First-principles data

PBEsol gives spinel CdCr₂S₄ (Fd3̄m, #227) a heat of formation of -0.70 eV per atom. HSE06 gives KSrHfNbO₆ (F4̄3m, #216) a computed E_gap of 3.95 eV. vdW-DF-cx predicts that TaMnSe5 (P21/m) (spins ferromagnetic) has a N(E) within ~0.4 eV of EF of 0.336 states/eV per atom, a DOS spin polarization near EF of 42.26 % and a maximum spin magnetic moment on a single atom of 3.486 Bohr magnetons. HSE06 predicts that K2Li4UO6 (P-3m1) has a mean atomic volume of 13.6 A^3/atom. Experimentally, K2Li4UO6 (P-3m1) has a volume of 13.64 Å³/atom (diffraction). EAM (force field) predicts that Cu₄PtAl₅ (P4/mmm, #123) has a single-crystal elastic constant C11 of 61.93 GPa, a single-crystal elastic constant C12 of 94.90 GPa, a single-crystal elastic constant C13 of 86.35 GPa, a single-crystal elastic constant C33 of 174.9 GPa and a single-crystal elastic constant C44 of 41.06 GPa. Stillinger-Weber (force field) gives Cd₃Zn₃SSe₅ (Cm, #8) a mean atomic volume of 24.7 A^3/atom. SevenNet-l3i5 (machine-learned potential) gives Fe₂O (P3̄m1, #164) a mean atomic volume of 13.7 A^3/atom. PET-OMat-S (machine-learned potential) predicts that TaRuCo₂ (I4/mmm, #139) has a mean atomic volume of 13.0 A^3/atom.